WP (No. 187), spin-orbit: if heavy | the Boltzmann equation for a metal (on r2SCAN's electron-phonon coupling, with PBEsol's spin-orbit correction) | phonon-limited resistivity at 300 K 10.91 μΩ cm | phonon-limited resistivity at 300 K along the best direction in r2SCAN, with any correction for spin-orbit coupling 7.95 μΩ cm | ratio of the highest to the lowest resistivity by direction in r2SCAN, with any correction for spin-orbit coupling 1.68 | mean free path of electrons at 300 K in r2SCAN, with any correction for spin-orbit coupling 10.0 nm | Drude lifetime of the electrons at 300 K in r2SCAN, with any correction for spin-orbit coupling 12.7 fs | resistivity at 300 K of a square wire 8 nm wide in r2SCAN, with any correction for spin-orbit coupling 15.0 μΩ cm; vs expt.: WP (orthorhombic MnP-type (B31), Pnma): resistivity = 40 μΩ cm (single crystal, 295 K, four-probe resistivity)
TaB (No. 63), spin-orbit: if heavy | the Boltzmann equation for a metal (on r2SCAN's electron-phonon coupling, with PBEsol's spin-orbit correction) | phonon-limited resistivity at 300 K 11.14 μΩ cm | phonon-limited resistivity at 300 K along the best direction in r2SCAN, with any correction for spin-orbit coupling 9.93 μΩ cm | ratio of the highest to the lowest resistivity by direction in r2SCAN, with any correction for spin-orbit coupling 1.48 | mean free path of electrons at 300 K in r2SCAN, with any correction for spin-orbit coupling 16.5 nm | Drude lifetime of the electrons at 300 K in r2SCAN, with any correction for spin-orbit coupling 21.0 fs | resistivity at 300 K of a square wire 8 nm wide in r2SCAN, with any correction for spin-orbit coupling 26.0 μΩ cm; vs expt.: resistivity = 100 μΩ cm (rhombic)
OsWRe₂O₁₂ (No. 166), spin-orbit: if heavy | the Boltzmann equation for a metal (on r2SCAN's electron-phonon coupling, with PBEsol's spin-orbit correction) | phonon-limited resistivity at 300 K 16.29 μΩ cm | phonon-limited resistivity at 300 K along the best direction in r2SCAN, with any correction for spin-orbit coupling 11.53 μΩ cm | ratio of the highest to the lowest resistivity by direction in r2SCAN, with any correction for spin-orbit coupling 8.19 | mean free path of electrons at 300 K in r2SCAN, with any correction for spin-orbit coupling 17.4 nm | Drude lifetime of the electrons at 300 K in r2SCAN, with any correction for spin-orbit coupling 28.0 fs | resistivity at 300 K of a square wire 8 nm wide in r2SCAN, with any correction for spin-orbit coupling 28.4 μΩ cm
Nb5TcNi2B6 (Amm2), spin-orbit: if heavy | phonons alone in r2SCAN, at 300 K | phonon-limited resistivity at 300 K 32.49 μΩ cm | mean free path of electrons at 300 K in r2SCAN, with any correction for spin-orbit coupling 5.9 nm
Y₃Te₄ (No. 221), spin-orbit: if heavy | the Boltzmann equation for a metal (on r2SCAN's electron-phonon coupling, with PBEsol's spin-orbit correction) | phonon-limited resistivity at 300 K 34.66 μΩ cm | phonon-limited resistivity at 300 K along the best direction in r2SCAN, with any correction for spin-orbit coupling 34.66 μΩ cm | ratio of the highest to the lowest resistivity by direction in r2SCAN, with any correction for spin-orbit coupling 1.00 | mean free path of electrons at 300 K in r2SCAN, with any correction for spin-orbit coupling 9.9 nm | Drude lifetime of the electrons at 300 K in r2SCAN, with any correction for spin-orbit coupling 13.3 fs | resistivity at 300 K of a square wire 8 nm wide in r2SCAN, with any correction for spin-orbit coupling 52.0 μΩ cm
TaMn (No. 221), spin-orbit: if heavy | the Boltzmann equation for a metal (on r2SCAN's electron-phonon coupling, with PBEsol's spin-orbit correction) | phonon-limited resistivity at 300 K 5.02 μΩ cm | phonon-limited resistivity at 300 K along the best direction in r2SCAN, with any correction for spin-orbit coupling 5.02 μΩ cm | ratio of the highest to the lowest resistivity by direction in r2SCAN, with any correction for spin-orbit coupling 1.00 | mean free path of electrons at 300 K in r2SCAN, with any correction for spin-orbit coupling 40.6 nm | Drude lifetime of the electrons at 300 K in r2SCAN, with any correction for spin-orbit coupling 51.2 fs | resistivity at 300 K of a square wire 8 nm wide in r2SCAN, with any correction for spin-orbit coupling 27.5 μΩ cm
Fe2Co3Al (Cmmm) | phonons alone in PBEsol, with the spins held in order, at 300 K | phonon-limited resistivity at 300 K 5.48 μΩ cm | phonon-limited mean free path of electrons at 300 K 26.9 nm
Hf₂InC (No. 166), spin-orbit: if heavy | the Boltzmann equation for a metal (on r2SCAN's electron-phonon coupling, with PBEsol's spin-orbit correction) | phonon-limited resistivity at 300 K 13.07 μΩ cm | phonon-limited resistivity at 300 K along the best direction in r2SCAN, with any correction for spin-orbit coupling 9.51 μΩ cm | ratio of the highest to the lowest resistivity by direction in r2SCAN, with any correction for spin-orbit coupling 5.50 | mean free path of electrons at 300 K in r2SCAN, with any correction for spin-orbit coupling 15.9 nm | Drude lifetime of the electrons at 300 K in r2SCAN, with any correction for spin-orbit coupling 21.6 fs | resistivity at 300 K of a square wire 8 nm wide in r2SCAN, with any correction for spin-orbit coupling 19.3 μΩ cm; vs expt.: Hf2InC (211 MAX phase, P63/mmc): resistivity = 55 μΩ cm (300 K)
ScFePt₂ (No. 123) | phonons alone in PBEsol, with the spins held in order, at 300 K | phonon-limited resistivity at 300 K 17.71 μΩ cm | phonon-limited mean free path of electrons at 300 K 8.3 nm
RuSi₂ (No. 123), spin-orbit: if heavy | phonons alone in r2SCAN, at 300 K | phonon-limited resistivity at 300 K 26.04 μΩ cm | mean free path of electrons at 300 K in r2SCAN, with any correction for spin-orbit coupling 9.5 nm
TaNbMo₂ (No. 225), spin-orbit: if heavy | the Boltzmann equation for a metal (on r2SCAN's electron-phonon coupling, with PBEsol's spin-orbit correction) | phonon-limited resistivity at 300 K 4.65 μΩ cm | phonon-limited resistivity at 300 K along the best direction in r2SCAN, with any correction for spin-orbit coupling 4.65 μΩ cm | ratio of the highest to the lowest resistivity by direction in r2SCAN, with any correction for spin-orbit coupling 1.00 | mean free path of electrons at 300 K in r2SCAN, with any correction for spin-orbit coupling 15.9 nm | Drude lifetime of the electrons at 300 K in r2SCAN, with any correction for spin-orbit coupling 16.7 fs | resistivity at 300 K of a square wire 8 nm wide in r2SCAN, with any correction for spin-orbit coupling 13.8 μΩ cm
BiTh₃Te₂ (No. 164), spin-orbit: if heavy | the Boltzmann equation for a metal (on r2SCAN's electron-phonon coupling, with PBEsol's spin-orbit correction) | phonon-limited resistivity at 300 K 21.86 μΩ cm | phonon-limited resistivity at 300 K along the best direction in r2SCAN, with any correction for spin-orbit coupling 21.55 μΩ cm | ratio of the highest to the lowest resistivity by direction in r2SCAN, with any correction for spin-orbit coupling 1.04 | mean free path of electrons at 300 K in r2SCAN, with any correction for spin-orbit coupling 10.6 nm | Drude lifetime of the electrons at 300 K in r2SCAN, with any correction for spin-orbit coupling 15.4 fs | resistivity at 300 K of a square wire 8 nm wide in r2SCAN, with any correction for spin-orbit coupling 47.1 μΩ cm